First-principles data

We ran r2SCAN meta-GGA on monoclinic NbCuO$_{3}$ (C2/m) and found that its calculated E$_{g}$ (direct) is 1.268 eV. In the lab, it shows a smallest direct gap of 2.09 eV (powder, diffuse reflectance). We ran HSE06 hybrid DFT on Mg5SSeTe3 (R3m) (+1.6% uniaxial strain along [0001]) and found that its calculated E$_{g}$ (direct) is 2.423 eV.